First-principles data

Nb$_{2}$O$_{8}$Rb$_{3}$Y in P$\bar{3}$m1 by HSE06 hybrid DFT → calculated band gap E$_{g}$ 5.9 eV
Cu$_{5}$NbO$_{25}$Ta$_{4}$Ti$_{5}$ in C2/m by HSE06 hybrid DFT → calculated band gap E$_{g}$ 2.1 eV
Al$_{3}$NTe$_{3}$ in P4/m by r²SCAN+rVV10 → calculated band gap E$_{g}$ 2.5 eV
FeNaSe$_{2}$ in P1 by HSE06 hybrid DFT → calculated band gap E$_{g}$ 1.7 eV
FMoO$_{5}$V in P1 by r²SCAN+rVV10 → calculated band gap E$_{g}$ 1.3 eV
tin monoxide in Pmn2$_{1}$ by r²SCAN+rVV10 → calculated band gap E$_{g}$ 1.7 eV; vs experiment: SnO (P4/nmm): band gap 0.7 eV (indirect, optical absorption)
BaIn$_{2}$Se$_{4}$ in I422 by r2SCAN meta-GGA → calculated band gap E$_{g}$ 2.4 eV; vs experiment: BaIn2Se4 (Fddd): band gap 2.62 eV (single crystal, 11 K, optical energy gap)
beryllium sulfide in P6$_{3}$mc by HSE06 hybrid DFT → calculated band gap E$_{g}$ 4.6 eV; vs experiment: BeS (F-43m): band gap 5.5 eV
Al$_{4}$CrV in P6$_{4}$22, NM calculation by r2SCAN meta-GGA → calculated band gap E$_{g}$ 0.0 eV
Mn$_{3}$SSe$_{2}$ in P6$_{3}$/mmc by r²SCAN+rVV10 → calculated band gap E$_{g}$ 1.0 eV
CuFr$_{4}$GaTe$_{4}$ in I222 by r²SCAN+rVV10 → calculated band gap E$_{g}$ 1.5 eV
scandium(III) selenide in Fddd by r²SCAN+rVV10 → calculated band gap E$_{g}$ 0.9 eV; vs experiment: band gap 2.13 eV
MoS$_{4}$Sb in P$\bar{1}$ by r²SCAN+rVV10 → calculated band gap E$_{g}$ 0.4 eV
Pt$_{2}$Se$_{4}$Zr in R$\bar{3}$m by r²SCAN+rVV10 → calculated band gap E$_{g}$ 0.0 eV
Hf$_{2}$Mn$_{5}$Mo$_{3}$Zr$_{2}$ in R$\bar{3}$m by r2SCAN meta-GGA → calculated band gap E$_{g}$ 0.0 eV
B$_{5}$HfO$_{20}$Ta$_{3}$W in I4$_{1}$md by HSE06 hybrid DFT → calculated band gap E$_{g}$ 3.7 eV